compound, space group, system, functional, result, measured
FePd2Be15, No. 156, -, DFT-PBEsol, energy of formation -0.26 eV per atom, -
cadmium perrhenate (CdRe2O8), No. 164, -, optB86b-vdW, net moment 0.00 μB per atom, -
ScTc2SiC(131) surface, No. 63, -, DFT-r2SCAN, surface energy 2.16 J/m², -
copper(II) tantalate (CuTa2O6), No. 12, -, "r2SCAN+U, with HSE06's ε∞", "highest vibration at Γ, with the longitudinal shift 788 cm⁻¹", -
KAu4Ga6, I4/mmm, (001) surface, DFT-r2SCAN, work function 2.07 eV, -
ordered Hg0.75Zn0.25S, No. 121, -, DFT-HSE06, calculated least direct gap 1.01 eV, -
ordered Mg0.2Zn0.8O, No. 4, -, DFT-r2SCAN, "density-of-states mass of the electrons 0.25 mₑ; density-of-states mass of the holes 3.69 mₑ; electrons' least distance to the next band, among the states near their edge 3.33 eV; electron mass in the lightest direction 0.26 mₑ; electron mass in the heaviest direction 0.26 mₑ; distance from the electrons' edge to the other spin's 0.00 eV", -
MgPdAs(105) surface, No. 139, -, DFT-r2SCAN, surface energy 0.30 J/m², -
RaCr2VO6, Cmcm, -, r2SCAN+U, volume 14.3 Å³ per atom, -
Ga2SnSe3, P3m1, -, DFT-r2SCAN, volume 28.6 Å³ per atom, -
chalcopyrite silver gallium telluride, -, -, DD-r2SCANH with spin-orbit coupling, excess of the least direct gap over the band gap by DD-r2SCANH 0.00 eV, -
SnGeS2, P21, (001) surface, r2SCAN+rVV10, ionization potential 5.76 eV, -
Na3NdAs, P4/nmm, -, "phonons alone in r2SCAN, at 300 K", mean free path of electrons at 300 K in r2SCAN 15.3 nm, -
In4Ge4Si4AsP3, P21, -, r2SCAN+rVV10, net moment 0.00 μB per atom, -
TlW3Re3Se8, No. 146, "temperature: 900, bands: hse06, carriers: electrons, doping: 19", "AMSET without the carriers' screening of phonons (r2SCAN's bands fitted to HSE06's, with spin-orbit coupling)", mobility of electrons at 900 K by AMSET 5 cm²/(V s); mobility of electrons at 900 K by AMSET along the second-best axis 5 cm²/(V s); share of polar phonons in the pure crystal's scattering of electrons at 900 K 98 %; rate at which polar phonons scatter electrons in the pure crystal at 900 K 177.8 per ps; mobility with 10¹⁹ electrons per cm³ at 900 K by AMSET 5 cm²/(V s); conductivity with 10¹⁹ electrons per cm³ at 900 K by AMSET 8 S/cm, -
pilsenite (Bi4Te3), R-3m, -, r2SCAN+D4, shear modulus 20 GPa; Young's modulus 51 GPa, -
Nd2SbO, No. 129, -, DFT-r2SCAN, density 7.27 g/cm³; energy above competing phases 14 meV/atom; states at Fermi level 0.41 per eV per atom, -
PtZn4(110) surface, No. 63, -, DFT-r2SCAN, work function 4.13 eV, -
SnGe7B24, Cm, -, DD-r2SCANH with spin-orbit coupling, calculated band gap 1.79 eV, -
K3Tc4O12, No. 229, -, r2SCAN+rVV10, shear modulus 131 GPa; Young's modulus 328 GPa, -
V3CoBe3B2, P-62m, -, "phonons alone in r2SCAN, at 300 K", mean free path of electrons at 300 K in r2SCAN 3.5 nm, -
molybdenum(VI) oxide (MoO3), No. 40, -, DFT-HSE06, calculated least direct gap 3.82 eV, "MoO3 (orthorhombic alpha-MoO3, Pnma): smallest direct gap = 3.2 eV (nanostructure, diffuse reflectance spectroscopy)"
Sc4Ga4Ti7GeNb4Sb4O48, No. 8, -, DFT-r2SCAN, bulk modulus 199 GPa, -
ordered V3Ge0.5Si0.5, No. 200, -, DFT-r2SCAN, energy of formation -0.45 eV per atom, -